Compound	Symmetry	System	experiment	Theory	Remark	Result
HgSTe2Zn2	P3m1, trigonal	-	-	DFT-PBE	-	formation energy -0.36 eV/atom
SSe5Zn6	Cm, monoclinic	-	-	DFT-PBEsol	-	electron effective mass 0.10 m_e
Föppl-structure dilithium peroxide	-	+1.5% biaxial strain parallel to (0001), zero out-of-plane strain	unstrained LiO (P63/mmc): optical gap 3.0 eV (powder, 295 K, UV/Vis diffuse reflectance)	PBE0@PBE	-	computed band gap 5.23 eV
CdFe2O4 (cadmium iron oxide)	I41/amd, tetragonal	+1% biaxial strain parallel to (001)	-	MACE-MPA-0 (machine-learned potential)	-	volume 12.5 Å³/atom
ordered CsO3I0.5Br0.5	Cm, monoclinic	-	-	MACE-MPA-0 (machine-learned potential)	-	formation energy -1.01 eV/atom
ordered CdSn0.5Ge0.5O3	R3, rhombohedral	-	-	DFT-PBE	-	lowest optical phonon at the zone centre (negative if imaginary) 78.62 cm⁻¹
NaLiAu2	P4/mmm	at 2 GPa	-	DFT-PBEsol	doubtful	lattice constant a 2.864 Å; lattice constant c 7.873 Å; mean distance to the nearest neighbour 2.698 Å
Li2NbO7SrTa	Cmcm, orthorhombic	-	-	SevenNet-l3i5 (machine-learned potential)	-	formation energy -2.71 eV/atom